Calculated properties

Crystal; Symmetry; Method; Result; expt.
La3Sc2AlO9; No. 14; HSE06; computed E_g^dir 6.06 eV; -
Rb3K4Mg8Ga8(NO)F48·H2O; No. 1; HSE06; "computed E_g^dir 3.27 eV; computed energy gap including spin-orbit interaction 3.27 eV"; -
MgTaSbO6; P-421m; r²SCAN+rVV10; computed E_g^dir 2.68 eV; -
U3N5; No. 15; r²SCAN; computed E_g^dir 0.16 eV; -
KPbP; No. 186; HSE06; computed E_g^dir 1.03 eV; -
MgMoF8; No. 18; r²SCAN+rVV10; computed E_g^dir 1.50 eV; -
BiAsS3; No. 19; r²SCAN+rVV10; computed E_g^dir 1.58 eV; -
Zr2PON; No. 59; r²SCAN+rVV10; computed E_g^dir 0.44 eV; -
ScVO4; No. 14; HSE06; computed E_g^dir 4.73 eV; ScVO4 (I41/amd): optical gap = 3.49 eV (77 K, lowest band of the luminescence excitation spectrum)
Fe2GaO4; P41; r²SCAN+U; computed E_g^dir 1.07 eV; -
beta-CaB4O7; -; HSE06; computed E_g^dir 8.93 eV; -
ScIrO4; No. 109; HSE06; computed E_g^dir 1.34 eV; -